MACE-MPA-0 (machine-learned potential) gives tetragonal O4SiV in No. 109 a bulk modulus K of 248 GPa.

PET-OMat-S (machine-learned potential) predicts that trigonal HgMg3S2Te2 in No. 156 has a bulk modulus K of 40 GPa.

PBEsol predicts that face-centered cubic palladium has a bulk modulus K of 204 GPa. Experimentally, it has a bulk modulus of 176 GPa (polycrystal).

MACE-MPA-0+D3(BJ) (machine-learned potential) gives Y2OSe2 in Pnma a bulk modulus K of 67 GPa.

SevenNet-0+D3(BJ) (machine-learned potential) gives HfZrI8 in P2 a bulk modulus K of 12 GPa.

PET-OMat-S (machine-learned potential) predicts that Mg5S4Te in I-4m2 has a bulk modulus K of 49 GPa.

SevenNet-0 (machine-learned potential) gives MgZn3Se4 in Pm-3m a bulk modulus K of 68 GPa.

PET-OMAD-S+D3(BJ) (machine-learned potential) predicts that trigonal S4Se4Sn3Ti in No. 156 has a bulk modulus K of 46 GPa.

PET-OMat-S+D3(BJ) (machine-learned potential) gives trigonal Al8SSe3Te4 in No. 156 a bulk modulus K of 28 GPa.

PET-OMat-S (machine-learned potential) predicts that cubic lanthanum tristannide in No. 221 (on the lattice of LaPb3) has a bulk modulus K of 35 GPa. Measurements on unstrained LaSn3 (Pm-3m) find a bulk modulus of 51.5 GPa (295 K, from elastic constants of the neutron phonon dispersion).

PBE gives hexagonal zinc selenide a bulk modulus K of 57 GPa. In experiments on ZnSe (F-43m), the bulk modulus is 62.5 GPa.

r2SCAN predicts that auricupride (AuCu3) has a bulk modulus K of 161 GPa. In experiments on it, the bulk modulus is 152 GPa.

PBE predicts that cubic AgAlRhRu in No. 216 has a bulk modulus K of 181 GPa.

MACE-MPA-0 (machine-learned potential) gives trigonal HfN6Nb2V3 in No. 156 a bulk modulus K of 278 GPa.

PBE predicts that L12 NiAu3 in Pm-3m has a bulk modulus K of 145 GPa.

EAM (force field) predicts that rhombohedral Co3Cu2Pt3 in No. 160 has a bulk modulus K of 183 GPa.